* tetragonal intermetallic MgAu [No. 129], on the lattice of TiAu: PBEsol ab-plane ρ × λ 8.473 10⁻¹⁶ Ω m², (ρλ)_c 10.38 10⁻¹⁶ Ω m²
* zinc-blende indium monoantimonide [No. 216]: LDA V/N 33.2 Å³/atom; vs measured: volume 34.12 Å³/atom (diffraction)
* vacancy-ordered double perovskite cesium titanium(IV) chloride: r2SCAN calculated min. direct gap 2.607 eV
* RuCu2Al [Fm-3m]: MACE-MPA-0 (machine-learned potential) second-order elastic constant C11 172.7 GPa, second-order elastic constant C12 184.4 GPa, second-order elastic constant C44 108.8 GPa
* L10 NbIr: r2SCAN orientationally averaged ρλ figure of merit 5.970 10⁻¹⁶ Ω m², ab-plane ρ × λ 5.814 10⁻¹⁶ Ω m², (ρλ)_c 6.309 10⁻¹⁶ Ω m², VRH Poisson's ratio 0.323, longitudinal sound velocity v_l (polycrystalline) 5.311 km s⁻¹, polycrystalline transverse sound velocity 2.716 km s⁻¹
* tetragonal ordered Cs0.5Na0.5Cl [No. 123]: HSE06@PBE calculated energy band gap 5.02 eV
* MgZn2O3 [I-4m2], +1.5% uniaxial strain along [001]: PBEsol calculated energy band gap 1.38 eV; vs measured: MgZn2O3 (alloy, P63mc): band gap 3.99 eV (film, optical transmission)
* antifluorite sodium monoxide, -3% uniaxial strain along [001]: GW (G0W0 from PBE) calculated energy band gap 3.74 eV